Computed values

DFT-r2SCAN run on Sm2BeGa2O7 (space group P-42_1m) finished: cell volume per atom = 12 Å^3/atom
DFT-r2SCAN run on IrAl3 (space group P6_3/mmc) finished: rigidity modulus = 63 GPa, modulus of elasticity = 168 GPa
a Pourbaix diagram (r2SCAN, with tabulated energies of ions and oxides) run on Sc2InC MAX phase, pH: 7 finished: thermodynamic driving force for aqueous decomposition at pH 7 and a potential of 1.23 V = 6.24 eV per atom, fraction of non-O, non-H atoms dissolved or released as gas at pH 7 and 1.23 V = 25 %, PBR based on oxygen-containing solid products (pH 7, 1.23 V) = 1.7
DFT-r2SCAN run on Na2CdS2 (space group P3m1) finished: r2SCAN electronic dielectric constant = 4.60
HSE06, as a correction to r2SCAN run on Sr2ZrO4(101) slab (space group Pbam) finished: IP_HSE06 = 5.31 eV, EA (HSE06) = 0.20 eV
DFT-r2SCAN run on Li2Nb4O11 (space group C2/c) finished: r2SCAN electronic dielectric constant = 5.44
r2SCAN, with faces that a learned potential relaxed and DFT didn't run on Sc5Ge4 (space group Pnma) finished: formation energy of a 5 nm nanoparticle from MLIP-relaxed slabs (no DFT relaxation) = -0.697 eV per atom
DFT-r2SCAN run on Na2Sc3Te6 (space group C2/m) finished: density = 4.63 g cm⁻³, cohesive energy (E_coh) = 3.86 eV per atom, density of states at the Fermi level = 0.206 per eV per atom